First-principles data

compound & space group & method & remark & result & measured \\
\hline
ScZr$_2$Co$_3$ & P-3m1, no. 164 & DFT (r2SCAN) & - & largest atomic moment 1.40 μB; magnetisation 0.26 T; size of the spin polarisation at Fermi level 57 %; lead of parallel spins over the best other order 85 meV per magnetic atom & - \\
Rb$_2$WCl$_6$ & I4/mmm, no. 139 & r²SCAN+rVV10 & - & largest atomic moment 1.16 μB; magnetisation 0.00 T & - \\
RuBr$_2$F & Immm, no. 71 & r²SCAN+rVV10 & the magnetic order is undecided & largest atomic moment 0.60 μB; magnetisation 0.13 T; size of the spin polarisation at Fermi level 100 %; lead of parallel spins over the best other order 1 meV per magnetic atom & - \\
tetragonal CuCr$_2$O$_4$ & I4$_1$/amd, no. 141 & r²SCAN+U & - & largest atomic moment 2.40 μB; magnetisation 0.82 T & ordered moment 2.61 μB (for Cr, the total of its ferrimagnetic and antiferromagnetic components, at 2 K, by neutron diffraction, on a powder), saturation moment per atom 0.071 μB (tetragonally distorted normal spinel) \\
KCoO$_2$ & I-42d, no. 122 & r²SCAN+U & - & largest atomic moment 2.74 μB; magnetisation 0.00 T; lead of parallel spins over the best other order -305 meV per magnetic atom & - \\
Ti$_3$SnC & Pm-3m, no. 221 & DFT (r2SCAN) & - & largest atomic moment 0.43 μB; magnetisation 0.00 T; size of the spin polarisation at Fermi level 0.0 %; lead of parallel spins over the best other order -13 meV per magnetic atom & - \\
Li$_2$GaVO$_4$ & I-4m2, no. 119 & r²SCAN+U & the magnetic order is undecided & largest atomic moment 1.53 μB; magnetisation 0.00 T & - \\
CsPd3PbSe2 & R-3m & DFT (r2SCAN) & the magnetic order is undecided & largest atomic moment 0.22 μB; magnetisation 0.05 T; size of the spin polarisation at Fermi level 11 %; lead of parallel spins over the best other order 0.0 meV per magnetic atom & - \\
Ba2CoTeO6 & Fm-3m & r²SCAN+U & - & largest atomic moment 2.63 μB; magnetisation 0.00 T; lead of parallel spins over the best other order -20 meV per magnetic atom & - \\
Tl$_2$Mn$_2$O$_7$ & Fd-3m, no. 227 & hybrid DFT (HSE06) & - & largest atomic moment 2.68 μB; magnetisation 0.58 T; lead of parallel spins over the best other order 17 meV per magnetic atom & ordered moment 2.907 μB (for Mn, neutron powder diffraction), saturation magnetisation 0.4 T \\
Fe$_3$PtAl$_2$ & P-3m1, no. 164 & DFT-PBE & - & largest atomic moment 2.55 μB; magnetisation 0.95 T; size of the spin polarisation at Fermi level 55 %; lead of parallel spins over the best other order 20 meV per magnetic atom & - \\
CaMnAsH & R-3m & DFT (r2SCAN) & - & largest atomic moment 4.02 μB; magnetisation 0.00 T; lead of parallel spins over the best other order -326 meV per magnetic atom & - \\
CaMn$_2$Bi$_2$ & P-3m1, no. 164 & DFT (r2SCAN) & - & largest atomic moment 4.34 μB; magnetisation 0.00 T; lead of parallel spins over the best other order -206 meV per magnetic atom & ordered moment 3.85 μB (trigonal CaAl2Si2-type, for Mn, neutron diffraction) \\
IrO$_2$ & P-3m1, no. 164 & DFT (r2SCAN) & the magnetic order is undecided & largest atomic moment 0.18 μB; magnetisation 0.13 T; size of the spin polarisation at Fermi level 7 %; lead of parallel spins over the best other order 1 meV per magnetic atom & - \\
CoPdO2 & P63/mmc & DFT (r2SCAN) & the magnetic order is undecided & largest atomic moment 0.06 μB; magnetisation 0.02 T; size of the spin polarisation at Fermi level 3 %; lead of parallel spins over the best other order 1 meV per magnetic atom & - \\
Ce$_3$InN & Pm-3m, no. 221 & DFT (r2SCAN) & the magnetic order is undecided & largest atomic moment 0.83 μB; magnetisation 0.00 T; size of the spin polarisation at Fermi level 0.0 %; lead of parallel spins over the best other order 0.0 meV per magnetic atom & - \\
pyrophanite (MnTiO$_3$) & - & r²SCAN+U & - & largest atomic moment 4.15 μB; magnetisation 0.00 T; lead of parallel spins over the best other order -28.5 meV per magnetic atom & ordered moment 4.55 μB (I, for Mn, neutron diffraction) \\
SrRh$_2$Bi$_2$ & I4/mmm, no. 139 & DFT (r2SCAN) & the magnetic order is undecided & largest atomic moment 0.40 μB; magnetisation 0.09 T; size of the spin polarisation at Fermi level 4 %; lead of parallel spins over the best other order 0.7 meV per magnetic atom & - \\
TiPd$_3$Zn$_2$H & Cmmm, no. 65 & DFT (r2SCAN) & - & largest atomic moment 0.56 μB; magnetisation 0.00 T; size of the spin polarisation at Fermi level 0.0 %; lead of parallel spins over the best other order -10 meV per magnetic atom & - \\
CaFeH$_3$ & Pm-3m, no. 221 & DFT (r2SCAN) & - & largest atomic moment 0.91 μB; magnetisation 0.27 T; size of the spin polarisation at Fermi level 75 %; lead of parallel spins over the best other order 128.4 meV per magnetic atom & - \\
Li5VO2F4 & P-3m1 & r²SCAN+U & the magnetic order is undecided & largest atomic moment 1.45 μB; magnetisation 0.00 T & - \\
Sr2TiTaO5S & P4mm & DFT (r2SCAN) & - & largest atomic moment 0.43 μB; magnetisation 0.00 T; size of the spin polarisation at Fermi level 0.0 %; lead of parallel spins over the best other order -14.5 meV per magnetic atom & - \\
Cu$_2$InCrS$_4$ & Pm, no. 6 & DFT (r2SCAN) & - & largest atomic moment 2.79 μB; magnetisation 0.00 T; lead of parallel spins over the best other order -8 meV per magnetic atom & - \\
V$_2$IrB$_2$ & P4/mbm, no. 127 & DFT (r2SCAN) & the magnetic order is undecided & largest atomic moment 0.27 μB; magnetisation 0.15 T; size of the spin polarisation at Fermi level 62 %; lead of parallel spins over the best other order 1 meV per magnetic atom & - \\